Calculated properties

- indium vanadate [Cmcm], +3% (001) biaxial strain: r²SCAN cell volume per atom 14.1 Å^3/atom [experiment: unstrained InVO4 (Cmcm): volume = 13.53 Å³/atom (diffraction)]
- Na₃AuTe₂ [I4₁32], uniaxial strain ε = +2.4% along [111]: PBEsol cell volume per atom 30.1 Å^3/atom
- Hf₄Fe₃Rh [P4/mmm]: HSE06 (remark: doubtful) cell volume per atom 17.2 Å^3/atom
- Sn₂TiTe₂Se₄ [C2/m], -3% (001) biaxial strain: r2SCAN+rVV10 cell volume per atom 27.0 Å^3/atom
- Pb₈Te₃SeH₈ [C2/m]: PBEsol calculated density 9.120 g/cm^3, average nearest-neighbor distance ⟨dNN⟩ 2.533 Å, lattice parameter along the a axis 11.41 Å, length of lattice vector b 11.36 Å, unit-cell edge length c 6.616 Å, lattice angle β of the conventional cell 115.4 °
- ZrPtAu₇ [Imm2]: PBEsol lowest zone-center optical phonon frequency (negative if imaginary) 62.94 cm^-1
- Ba₃As₂S₈ [P-3m1], +0.75% (0001) biaxial strain: DD-r2SCANH calculated smallest valence-to-conduction band gap at the same k-point 2.797 eV, median of the energy distribution of optical transitions 7.826 eV
- NaUN₄ [R-3m]: r²SCAN D(E) averaged from about 0.2 eV below to about 0.2 eV above EF 0.682 states/eV per atom
- Mo6PtNi2 [P-3m1]: HSE06 D(E) averaged from about 0.2 eV below to about 0.2 eV above EF 0.750 states/eV per atom
- ZrTiN2 [P3m1]: WC D(E) averaged from about 0.4 eV below to about 0.4 eV above EF 0.374 states/eV per atom
- Pr2Fe2O3Se2 [I4/mmm]: r²SCAN net magnetization 1.33 μ_B/atom
- η2-AlCu, (001) plane strained biaxially by +2.25%, remaining dimensions unchanged: TPSS D(E) averaged from about 0.2 eV below to about 0.2 eV above EF 0.216 states/eV per atom
- Fe₆AlSi [P4/mmm]: HSE06 (remark: doubtful: it relaxed to a cell whose proportions differ from the given one's by over 8%) c44 125.9 GPa, maximum local spin moment 3.100 μ_B
- Y₆Fe₄AgAu [I4/mmm]: PBEsol D(E) averaged from about 0.4 eV below to about 0.4 eV above EF 1.246 states/eV per atom, spin polarisation near the Fermi level -51.39 %, Hill shear modulus 29.28 GPa, Hill Young's modulus EH 77.43 GPa, c11 108.2 GPa, c12 43.83 GPa
- Zr₃Ti₃C₂N₄ [Pmm2]: r²SCAN maximum first-shell bond length around nitrogen 2.302 Å
- Na₂H₄AlO₄Cl [P4/nmm]: G0W0+BSE electron–hole binding energy of the lowest direct excitonic state 1.217 eV, real part of the complex refractive index at 589 nm with excitonic effects 1.564